Computed values

Within PET-OMat-S (machine-learned potential), ZnFe7N2 (space group I4/mmm, No. 139) is found to have a bulk modulus of 170 GPa.
TaNbCN (space group P63mc) was studied in DFT-PBEsol, where its bulk modulus equals 318 GPa.
Within DFT-PBEsol, Hg4CdSe2Te3 (space group Imm2, No. 44) is found to have a bulk modulus of 45 GPa.
Within DFT-PBEsol, SrAlGa4 (space group P6/mmm) is found to have a bulk modulus of 55 GPa.
Within SevenNet-0 (machine-learned potential), CuAl4Si (space group I41/amd, No. 141) is found to have a bulk modulus of 90 GPa.
Within PET-MAD-S 1.6 (machine-learned potential), BaSr2Pb3Se5S (space group P1, No. 1) is found to have a bulk modulus of 46 GPa.
Sr2CdI6 (space group C2/m, No. 12) was studied in rVV10, where its bulk modulus equals 15 GPa.
Within SevenNet-l3i5 (machine-learned potential), Ni5GeAs (space group P4/mmm, No. 123) is found to have a bulk modulus of 163 GPa.
Within DFT-HSE06, RuRh4Ga5 (space group P4/mmm, No. 123) is found to have a bulk modulus of 216 GPa.
ScBi2SbSe2Te4 (space group Pm) was studied in rVV10, where its bulk modulus equals 32 GPa.
Within PET-OMAD-S (machine-learned potential), zircon ScVO4 is found to have a bulk modulus of 152 GPa. Measurements on it find a bulk modulus of 178 GPa (zircon, 300 K, high-pressure powder XRD).
Within DFT-HSE06, TaNi2Si3 (space group P-4m2) is found to have a bulk modulus of 176 GPa.